{"compound": "Ti2LaKO6", "space_group": "Amm2", "system": "-1% [100] uniaxial strain", "method": "GGA-PBEsol", "lattice parameter a [Å]": 7.726, "b-axis lattice constant [Å]": 5.515, "lattice parameter c [Å]": 5.518, "calculated density [g/cm³]": 5.223, "average nearest-neighbor distance ⟨d_NN⟩ [Å]": 2.068, "shortest K–neighbor distance in the first coordination shell [Å]": 2.733}
{"compound": "Hf3GeO8", "space_group": "Cmmm", "system": "under 9 GPa", "method": "r²SCAN", "lattice parameter a [Å]": 6.970, "b-axis lattice constant [Å]": 9.851, "lattice parameter c [Å]": 3.474, "calculated density [g/cm³]": 10.25, "average nearest-neighbor distance ⟨d_NN⟩ [Å]": 2.096, "shortest O–neighbor distance in the first coordination shell [Å]": 2.067}
{"compound": "Al4CuNiIr2", "space_group": "Cmmm", "system": "-1.2% [010] uniaxial strain", "method": "GGA-PBEsol", "lattice parameter a [Å]": 5.946, "b-axis lattice constant [Å]": 11.66, "lattice parameter c [Å]": 2.967, "calculated density [g/cm³]": 9.921, "average nearest-neighbor distance ⟨d_NN⟩ [Å]": 2.527, "shortest Al–neighbor distance in the first coordination shell [Å]": 2.499}
{"compound": "TaLa2SbO8", "space_group": "Cm", "system": "(010)-plane biaxial strain: +2%", "method": "GGA-PBEsol", "lattice parameter a [Å]": 14.93, "b-axis lattice constant [Å]": 3.920, "lattice parameter c [Å]": 5.706, "calculated density [g/cm³]": 7.045, "average nearest-neighbor distance ⟨d_NN⟩ [Å]": 2.039, "shortest O–neighbor distance in the first coordination shell [Å]": 1.905}
{"compound": "CPb3", "space_group": "Pm", "method": "GGA-PBEsol", "lattice parameter a [Å]": 7.960, "b-axis lattice constant [Å]": 3.551, "lattice parameter c [Å]": 12.09, "calculated density [g/cm³]": 9.246, "average nearest-neighbor distance ⟨d_NN⟩ [Å]": 2.485, "angle between the a and c axes of the conventional cell [degrees]": 92.65}
{"compound": "GaFeCs2S4", "space_group": "C2", "system": "(001)-plane biaxial strain: +1.5%", "method": "LDA", "lattice parameter a [Å]": 7.293, "b-axis lattice constant [Å]": 11.92, "lattice parameter c [Å]": 5.590, "calculated density [g/cm³]": 3.850, "average nearest-neighbor distance ⟨d_NN⟩ [Å]": 2.558, "shortest S–neighbor distance in the first coordination shell [Å]": 2.232}
{"compound": "W6Ti", "space_group": "Fmmm", "system": "(001)-plane biaxial strain: +2.4%", "method": "GGA-PBEsol", "lattice parameter a [Å]": 3.224, "b-axis lattice constant [Å]": 4.581, "lattice parameter c [Å]": 30.55, "calculated density [g/cm³]": 16.94, "average nearest-neighbor distance ⟨d_NN⟩ [Å]": 2.707, "shortest W–neighbor distance in the first coordination shell [Å]": 2.700}
{"compound": "Ni2Co2SiGe", "space_group": "Pm", "method": "GGA-PBE", "lattice parameter a [Å]": 5.070, "b-axis lattice constant [Å]": 3.746, "lattice parameter c [Å]": 7.160, "calculated density [g/cm³]": 8.205, "average nearest-neighbor distance ⟨d_NN⟩ [Å]": 2.338, "angle between the a and c axes of the conventional cell [degrees]": 90.19}
{"compound": "MgSiTe3", "space_group": "Cm", "system": "under 1.5 GPa", "method": "rVV10", "lattice parameter a [Å]": 15.51, "b-axis lattice constant [Å]": 3.963, "lattice parameter c [Å]": 9.870, "calculated density [g/cm³]": 4.789, "average nearest-neighbor distance ⟨d_NN⟩ [Å]": 2.667, "Te-site bond distance averaged over the first neighbor shell [Å]": 2.707}
{"compound": "Cd6Se5Te", "space_group": "Cm", "system": "(100)-plane biaxial strain: +1.6%", "method": "LDA", "lattice parameter a [Å]": 21.94, "b-axis lattice constant [Å]": 4.379, "lattice parameter c [Å]": 7.152, "calculated density [g/cm³]": 5.784, "average nearest-neighbor distance ⟨d_NN⟩ [Å]": 2.630, "shortest Te–neighbor distance in the first coordination shell [Å]": 2.750}
{"compound": "2H-TaS2", "space_group": "P63/mmc", "method": "PBE+D3(BJ)", "lattice parameter a [Å]": 3.300, "lattice parameter c [Å]": 11.73, "calculated density [g/cm³]": 7.357, "average nearest-neighbor distance ⟨d_NN⟩ [Å]": 2.467, "minimum nearest-neighbour distance for Ta [Å]": 2.467, "experimental value": "a = 3.315, c = 12.06 Å (powder XRD), density 6.86 g/cm³ (hexagonal)"}
{"compound": "ZnCdSeTe", "space_group": "Pmm2", "system": "(001)-plane biaxial strain: +1%", "method": "LDA", "lattice parameter a [Å]": 4.239, "b-axis lattice constant [Å]": 4.288, "lattice parameter c [Å]": 5.925, "calculated density [g/cm³]": 5.925, "average nearest-neighbor distance ⟨d_NN⟩ [Å]": 2.533, "shortest Se–neighbor distance in the first coordination shell [Å]": 2.469}